According to r²SCAN+rVV10, HgCd4Te5 (space group R3m) has a calculated smallest direct gap of 0.640 eV. Experimentally, HgCd4Te5 (alloy, F-43m) has a band gap of 1.05 eV (300 K, optical transmission).
At the HSE06+D3(BJ) level, TiNb3S8 (space group P-3m1) shows a density of electronic states g(E) within roughly 0.4 eV on either side of the Fermi level of 0.338 states/eV per atom.
At the DFT (PBEsol) level, In2AlGaSe6 (space group P1) (+0.75% [001] uniaxial strain) shows a hole eff. mass (directional harmonic avg.) of 0.303 mₑ, an E_strained − E_unstrained of 0.216 meV per atom and a σ_uniaxial (tensile > 0) of 0.385 GPa.
At the vdW-DF2 level, CaMgCo2Si2 (space group P-3m1) (at 9 GPa) shows a calculated bandgap energy of 0.00 eV.
According to vdW-DF-C09, Rh2MnSe6 (space group C2/m) has a density of electronic states g(E) within roughly 0.2 eV on either side of the Fermi level of 0.431 states/eV per atom, a spin polarization ratio near the Fermi energy of -37.77 % and a maximum spin magnetic moment on a single atom of 1.832 μB.
At the PET-OMat-S (machine-learned potential) level, NaSnH (space group P21/m) shows a Voigt–Reuss–Hill shear modulus of 10.72 GPa, an E_Hill of 26.87 GPa, a Voigt-Reuss-Hill Poisson ratio ν_VRH of 0.253, a longitudinal sound velocity vl (polycrystalline) of 3.018 km/s, a transverse sound velocity vt of the polycrystalline aggregate of 1.735 km/s and a Debye temperature from elastic constants of 204.2 K.
At the AM05 level, In2Al3As3Sb2 (space group Imm2) (remark: doubtful: it includes the strain energy of another functional's geometry) shows a heat of formation of -0.21 eV atom⁻¹.
At the HSE06 hybrid DFT level, CsBrCl2 (space group P63/mmc) ((0001) in-plane biaxial strain of +3%) shows an effective mass of electrons of 1.62 mₑ.
At the r2SCAN meta-GGA level, Hf3Ru4Zn (space group R-3m) shows a volume per atom of 15.9 Å^3/atom.
According to PET-MAD-S 1.6 (machine-learned potential), Nb2V2Pt (space group Pm) (Pm order with 52% unlike pairs) has a relative energy vs. P2/m ordering of -14.17 meV per atom.
According to MACE-MPA-0 (machine-learned potential), IrCo2NiGa4 (space group R-3m) has a stiffness matrix element C44 of 38.03 GPa, a Voigt-Reuss-Hill Poisson ratio ν_VRH of 0.381, a longitudinal sound velocity vl (polycrystalline) of 4.819 km/s, a transverse sound velocity vt of the polycrystalline aggregate of 2.117 km/s and a Debye temperature from elastic constants of 304.3 K.
According to HSE06 hybrid DFT, YNi2B2 (space group Fddd) (-2% [001] uniaxial strain) has a volume per atom of 12.1 Å^3/atom.
According to r2SCAN meta-GGA, Al2Ga2P3As (space group P3m1) has a volume per atom of 21.0 Å^3/atom.
At the DFT (PBEsol) level, MnFeSi (space group Cm) shows a volume per atom of 10.4 Å^3/atom.
At the r2SCAN meta-GGA level, Pt2NiAl3 (space group P-4m2) shows a volume per atom of 16.4 Å^3/atom.
At the r2SCAN meta-GGA level, UNCl (space group P4/nmm) shows a volume per atom of 18.5 Å^3/atom. When it is measured, the volume is 17.97 Å³/atom (diffraction).